- CdZnSSe [R3m], Cl substituting for Se, 1 in 7: PET-OMAD-S+D3(BJ) (machine-learned potential) substitution energy 0.27 eV
- intermetallic TaNbCo4 [F-43m], Hf on the Ta site (Hf_Ta), 1 in 4: SCAN (remark: doubtful: it includes the strain energy of another functional's geometry) substitution energy -0.50 eV
- HfZr3O8 (hafnium zirconium oxide) [I-42m]: r²SCAN volume 11.2 Å³ per atom
- In4AlP4Sb [I-4], (100) surface, 18.7 Å film: PBE0@PBE electron affinity 3.02 eV
- CdAs (cadmium arsenide) [Pbca], (010) surface, 7.8 Å film: HSE06@PBE calculated band gap 1.24 eV
- WMoSeTe3 [C2/m], 2D form, 1 layer: PBEsol (remark: doubtful: it includes the strain energy of another functional's geometry) formation energy -0.28 eV per atom
- Heusler LiAg2In [Fm-3m]: PBEsol density of states within about 0.2 eV of the Fermi level 0.288 states/eV per atom, mean Fermi velocity 12.19 10⁵ m/s
- Ti5C2N3 [C2/m]: PET-MAD-S 1.6 (machine-learned potential) volume 9.8 Å³ per atom
- Ru5Ir [P-6m2]: PBEsol density of states within about 0.4 eV of the Fermi level 0.817 states/eV per atom
- Ga4Se3S [P3m1], neutral Se vacancy defect (v_Se) (site 1 of 3), 32-atom cell, from the pure elements: PET-OMat-S+D3(BJ) (machine-learned potential) formation energy 2.76 eV
- CoNiGe2 (cobalt nickel germanide) [Pmn21], (010) surface, 16.0 Å film: LDA (remark: doubtful: it includes the strain energy of another functional's geometry) surface energy 2.65 J/m²
- Bi2Te2Se [R-3m], 2D form, 2 layers: SevenNet-0+D3(BJ) (machine-learned potential) cleavage energy 0.39 J/m²
- Pt2SeSTe2, 2D form: PBEsol (remark: doubtful: the cell and its end members may not have kept one structure) energy of mixing from PtSeTe and PtSTe as such sheets -1.906 meV/atom
- InAlSb2 (indium aluminum antimonide) [I-42d]: PBEsol lattice constant a 6.339 Å, lattice constant c 12.66 Å
- L12 zirconium trialuminide: PET-MAD-S 1.6 (machine-learned potential) volume 17.2 Å³ per atom; vs observed: ZrAl3 (I4/mmm): volume = 17.34 Å³/atom (diffraction)
- InAlP2 (indium aluminum phosphide) [P-4m2], Pb on the In site (Pb_In), 1 in 8: PBE lattice constant a 4.056 Å, lattice constant c 5.777 Å, mean distance from the doped site to its 4 nearest neighbours 2.715 Å, change in volume per atom 1.361 %
- intermetallic Mg6CuSn [Amm2], In on the Mg site (In_Mg) (site 1 of 4), 16.7% In: PBE lattice constant a 5.181 Å, lattice constant b 6.120 Å, lattice constant c 10.94 Å, mean distance from the doped site to its 12 nearest neighbours 3.149 Å
- Hf3ZrO8 (hafnium zirconium oxide) [I-42m], neutral Hf vacancy defect (v_Hf) (site 2 of 2), 24-atom cell, from the pure elements: WC (remark: doubtful: it includes the strain energy of another functional's geometry) formation energy 17.09 eV
- NaIO2F2 [Cmcm], Pb on the Na site (Pb_Na), 1 in 4: LAK (remark: doubtful: a missing or small moment may come from starting with too little spin, or none) net spin moment of the cell 0.000 μB, largest spin moment on one atom 0.001 μB
- Y2Mn2AlSb (yttrium manganese aluminum antimonide) [Amm2], (010) surface, 3.9 Å film: PBEsol work function 3.54 eV
- Cd3Hg5Zn2Te10 (cadmium mercury zinc telluride) [P1]: PBEsol density 6.897 g/cm³, mean distance to the nearest neighbour 2.743 Å, lattice constant a 7.862 Å, lattice constant b 9.053 Å, lattice constant c 10.18 Å, mean distance from Cd to its 4 nearest neighbours 2.808 Å
- CaMgGe2Si2 [R3m], neutral C interstitial, 24-atom cell: r²SCAN density of states within about 0.4 eV of the Fermi level 0.113 states/eV per atom
- FeB-type TiSi [Pnma], (010) surface, 3.6 Å film: PBE work function 4.29 eV
- zinc(II) sulfide [I-4m2], neutral S vacancy defect (v_S), under -1.2% of biaxial strain in the (001) plane, 32-atom cell, S-rich: PBEsol+D3 (remark: doubtful: it includes the strain energy of another functional's geometry) formation energy 4.64 eV
- Pb2SnGeCl8 [Pm]: revTPSS (remark: doubtful: it includes the strain energy of another functional's geometry) energy of mixing from PbSnCl4 and PbGeCl4 in the Pmn21 structure 6.973 meV/atom
- GeSb2Se4 [R3m], 2D form, 2 layers: rev-vdW-DF2 (remark: doubtful) mean spacing of the layers 13.18 Å
- O3-sodium cobalt oxide: r²SCAN calculated widest gap near the Fermi level 1.743 eV, calculated gap between filled and empty levels 1.743 eV
- TaNbO5 (tantalum niobium oxide) [Pmn21]: HSE06@PBE calculated band gap 4.02 eV
- CoNi3Si2 (cobalt nickel silicide) [P21/m]: LDA density of states within about 0.4 eV of the Fermi level 0.502 states/eV per atom
- CdZnW2O8 [P2]: LDA (remark: doubtful) hole mass (harmonic mean over directions) 1.049 m_e
- CrFeB4 [P-6m2], neutral Cr-on-Fe antisite, 24-atom cell: LDA (remark: doubtful: the k-mesh, or the interpolation on it, may be too coarse) spin polarisation near the Fermi level 0.98 %, net spin moment of the cell 0.511 μB, largest spin moment on one atom 0.136 μB
- intermetallic CuAl [Pm-3m]: PBEsol calculated band gap 0.00 eV; vs observed: CuAl (C2/m): band gap = 0 eV (metallic, no gap)